DFT results

r2SCAN+rVV10 run on PbGe3Te4 (space group R3m) finished: cell volume per atom = 30.2 A^3/atom
DFT-r2SCAN run on ThB12 (space group Fm-3m), (100) surface finished: γ_surf = 2.87 J/m2
DFT-r2SCAN run on MnBeB3(110) (space group P2_1/m), spin-restricted finished: electron work function = 4.82 eV
DFT-r2SCAN run on Rh2Ge (space group Fm-3m) finished: cell volume per atom = 15.5 A^3/atom; vs lab value: Rh2Ge (Pnma): volume = 13.73 Å³/atom (diffraction)
phonons alone in r2SCAN, at 300 K run on Sc4AlN4 (space group I4/mmm), spin-orbit: if heavy finished: ρph(300 K) from r2SCAN with any SOC correction = 34.02 micro-ohm cm, electron λ_mfp (300 K, r2SCAN, any SOC correction applied) = 10.7 nm
DFT-r2SCAN run on ordered Mg0.125Zn0.875O (space group Cm) finished: a-axis lattice thermal conductivity at 300 K (r2SCAN, phonon BTE) = 28.12 W/m·K, lattice thermal conductivity along the b axis at 300 K (BTE, r2SCAN) = 26.08 W/m·K, c-axis lattice thermal conductivity at 300 K from the Boltzmann transport equation with r2SCAN = 28.19 W/m·K, phonon mean free path at 50% cumulative lattice thermal conductivity at 300 K (BTE, r2SCAN) = 157.1 nm, isotope-pure κph at T = 300 K, averaged over directions (BTE, r2SCAN) = 29.24 W/m·K, relative weight of four-phonon processes in the scattering of heat-conducting phonons at 300 K (r2SCAN Boltzmann transport) = 9.5 %
DFT-r2SCAN run on HfZrB4 (space group P6/mmm) finished: transport spin polarization (negative if minority spins dominate) = 0.00 %, minimum plasma energy ħω_p over all directions = 4.32 eV, maximum plasma frequency over all directions = 4.77 eV, resistivity × mean free path (ρλ) = 23.1 10⁻¹⁶ Ω m², resistivity times electron mean free path along the axis where the product is smallest = 21.6 10⁻¹⁶ Ω m², ρλ along the worst axis = 27.0 10⁻¹⁶ Ω m²
DFT-r2SCAN run on Sr3Pd (space group Pnma) finished: cell volume per atom = 39.4 A^3/atom
DFT-HSE06 run on orthorhombic MgSiN2 (space group Pna2_1) finished: computed energy band gap = 5.56 eV; vs lab value: band gap = 5.6 eV (wurtzite-type superstructure, orthorhombic, powder, X-ray absorption and emission spectroscopy)
DFT-r2SCAN run on Ca2PdH4 (space group Pnma) finished: cell volume per atom = 12.3 A^3/atom
strained cells' levels (r2SCAN, without spin-orbit coupling) run on CdTe (space group P6_422) finished: deformation potential E_def of the valence band = 2.1 eV
DFT-PBEsol run on NbW2C3 (space group P-6m2) finished: B0 = 372 GPa